RbYS2 in R-3m, No. 166; DFT (r2SCAN); net magnetic moment: 0.00 μB/atom
scheelite-type PbWO4 in I41/a, No. 88; an optimally tuned hybrid with spin-orbit coupling; calculated band gap: 4.82 eV; vs expt.: band gap = 4.7 eV (thermoluminescence and photocurrent)
NaBiTi2O6 in R3, No. 146; hybrid DFT (HSE06); calculated least direct gap: 4.14 eV; vs expt.: Bi0.5Na0.5TiO3 (rhombohedral perovskite, R3c): band gap = 3.3 eV
CsPb2ReO6 in P21/m, No. 11; DFT (r2SCAN); net magnetic moment: 0.00 μB/atom
Cs34Sr7S24 in P1, No. 1; DFT (r2SCAN); formation energy: -1.46 eV/atom
K3SiTe3 in C2/m, No. 12; DFT (r2SCAN); net magnetic moment: 0.00 μB/atom
SrV2O6 in C2/m, No. 12; hybrid DFT (HSE06); calculated band gap: 4.52 eV
Gd3CHSe2 in P63/mmc; DFT-PBE; net magnetic moment: 1.00 μB/atom
Sm2Mg3Cd in P-3m1, No. 164; DFT (r2SCAN); formation energy: -0.19 eV/atom
CuSiO3 in Pmma; DFT (r2SCAN); volume: 11.7 Å³/atom; vs expt.: CuSiO3 (R-3): volume = 15.50 Å³/atom (diffraction)
Sr2NbMoO6 in P21/c, No. 14; hybrid DFT (HSE06); volume: 12.9 Å³/atom
Ti4RuSi3 in I4/mcm, No. 140; DFT (r2SCAN); energy above competing phases: -5 meV/atom
KBO2 in Cmc21, No. 36; DFT (r2SCAN); net magnetic moment: 0.00 μB/atom
Li3Be2Al2F13 in P312; the learned potential PET-MAD, at its own relaxed structure and not DFT's; volume in a learned potential, at its own relaxed structure: 11.08 Å³ per atom; formation energy in a learned potential, at its own relaxed structures: -3.505 eV per atom; energy above rivals in a learned potential, at its own relaxed structures: 68 meV per atom
KIrO3 in Cmcm, No. 63; DFT (r2SCAN); largest atomic moment: 0.32 μB; magnetisation: 0.00 T; lead of parallel spins over the best other order: -10 meV per magnetic atom
Rb2LiCuCl6 in Pnnm; r²SCAN+rVV10; largest atomic moment: 0.81 μB; magnetisation: 0.00 T; lead of parallel spins over the best other order: -16 meV per magnetic atom
Cs2SnBr6 in Fm-3m, No. 225; DFT-PBE; formation energy: -1.26 eV/atom
CaAuBi in P63mc, No. 186; r²SCAN+rVV10; density: 9.62 g/cm³; energy above competing phases: 38 meV/atom; cohesive energy: 3.61 eV/atom; states at Fermi level: 0.05 per eV per atom
Hf2OSe3 in P-3m1; hybrid DFT (HSE06); calculated band gap: 1.00 eV
CeIr2B2 in Fddd, No. 70; DFT-PBE; volume: 15.1 Å³/atom; vs expt.: volume = 15.02 Å³/atom (diffraction)
KTcO(PO4) in C2/c; DFT (r2SCAN); energy above competing phases: 37 meV/atom
FeCH3PO3·H2O in Pc, No. 7; r²SCAN+rVV10; density: 2.41 g/cm³; energy above competing phases: 46 meV/atom; cohesive energy: 4.44 eV/atom
LaZnSn in P63/mmc, No. 194; DFT (r2SCAN); volume: 26.3 Å³/atom
ZrTaAlB6 in P-6m2, No. 187; DFT (r2SCAN); volume: 9.2 Å³/atom